According to DFT-HSE06, Sr3CaMn3TiO12 in Pma2 has an E_form of -2.51 eV atom⁻¹. According to r2SCAN+rVV10, SrNaP in No. 189 has a magnetization M of 0.00 Bohr magnetons per atom. At the DFT-r2SCAN level, In2BaP2 in No. 11 shows an average volume per atom of 27.8 A^3/atom. When In2BaP2 (P21/m) is measured, the volume is 26.92 Å³/atom (90 K, diffraction). According to r2SCAN+rVV10, Sn3Ca2O8(0001) surface in No. 166 has an ionization potential of 4.37 eV. At the DFT-r2SCAN level, IrErP in No. 62 shows a bulk elastic modulus of 178 GPa. According to DFT-r2SCAN, zirconium(III) nitride(10-10) surface in No. 194 has a surface energy γ of 2.09 J/m^2. According to DFT-r2SCAN, NiYBa2PO3 in No. 129 has a Wulff shape elongation of 1.11, a flatness of the Wulff polyhedron of 1, a Wulff-shape surface energy Σγ_hkl A_hkl/ΣA_hkl of 0.67 J/m^2, an E_form (5 nm NP) of -2.395 eV atom⁻¹ and an area fraction of {001} facets in the Wulff shape of 9.5 %. At the DFT-r2SCAN level, pyrite-type copper diselenide(1 0 0) surface (remark: on (100), O next to Cu, H to Se) shows an adsorption energy ΔE_ads of H2O dissociated into neighboring fragments, calculated with r2SCAN of 1.40 eV.